Volume: calculated and measured

Tl2PbGeS4 (P21/c). Experiment gives 26.58 Å³/atom (diffraction). Calculations give 26.33 Å³/atom with r²SCAN+rVV10.

Cs2Sr(N3)4 (Cmcm). Measurements give 18.13 Å³/atom (diffraction). Calculations give 18.16 Å³/atom with DFT-r2SCAN.

KSrVO4 (P212121). Measurements give 15.72 Å³/atom (diffraction). Calculations give 15.14 Å³/atom with r²SCAN+rVV10, 16.2 Å³/atom with PBE+U and 15.41 Å³/atom with DFT-r2SCAN.

marcasite-type CuSe2. Experiment gives 19.43 Å³/atom (diffraction) and 19.43 Å³/atom (diffraction). Calculations give 18.28 Å³/atom with DFT (LDA), 20.03 Å³/atom with DFT-PBE and 19.86 Å³/atom with PET-OMat-S (machine-learned potential).

DyHg (Pm-3m). Measurements give 24.84 Å³/atom (diffraction). Calculations give 25.08 Å³/atom with DFT-PBEsol, 25.77 Å³/atom with MACE-MPA-0 (machine-learned potential) and 25.11 Å³/atom with DFT-r2SCAN.

C10H10O4S2 (P-1). Measurements give 10.29 Å³/atom (296 K, diffraction). Calculations give 9.816 Å³/atom with rVV10, 10.03 Å³/atom with HSE06+D3 and 9.6 Å³/atom with r²SCAN+rVV10.

orthorhombic NaMnO2. Measurements give 10.84 Å³/atom (diffraction). Calculations give 10.7 Å³/atom with DFT-r2SCAN, 11.15 Å³/atom with DFT-PBE and 10.8 Å³/atom with DFT-HSE06.

C14H8Se2 (Pbca). In the lab it is 11.95 Å³/atom (293 K, diffraction). Calculations give 11.26 Å³/atom with r²SCAN+rVV10, 11.3 Å³/atom with r²SCAN+D3(BJ) and 11.27 Å³/atom with rVV10.

orthorhombic perovskite SmScO3. Measurements give 12.70 Å³/atom (diffraction). Calculations give 12.64 Å³/atom with PBE0, 12.44 Å³/atom with DFT-PBEsol and 12.68 Å³/atom with DFT-r2SCAN.

Sm4Mo4O11 (Pbam). In the lab it is 13.16 Å³/atom (293 K, diffraction). Calculations give 13.45 Å³/atom with r²SCAN+U.

Ni21InB20 (Pm-3m). Measurements give 8.79 Å³/atom (293 K, diffraction) and 8.76 Å³/atom (80 K, diffraction). Calculations give 8.57 Å³/atom with DFT-r2SCAN.

CaGeO3 perovskite (Pnma). Measurements give 10.32 Å³/atom (diffraction). Calculations give 10.79 Å³/atom with DFT-PBE, 10.4 Å³/atom with DFT-PBEsol and 10.06 Å³/atom with DFT (LDA).

Li3BP2O8 (P-1). In the lab it is 9.97 Å³/atom (293 K, diffraction). Calculations give 9.96 Å³/atom with DFT-r2SCAN.

CoGa3 (P42/mnm). Measurements give 15.33 Å³/atom (diffraction), 15.64 Å³/atom (diffraction) and 15.60 Å³/atom (diffraction). Calculations give 14.65 Å³/atom with DFT (LDA), 15.2 Å³/atom with PBE0 and 15.16 Å³/atom with DFT-PBEsol.

LuNi5 (P6/mmm). Measurements give 13.39 Å³/atom (diffraction). Calculations give 12.75 Å³/atom with DFT-PBEsol, 13.37 Å³/atom with DFT-PBE and 12.91 Å³/atom with DFT-r2SCAN.

Tb5Tl3 (P63/mcm). Experiment gives 28.78 Å³/atom (diffraction). Calculations give 29.33 Å³/atom with DFT-r2SCAN.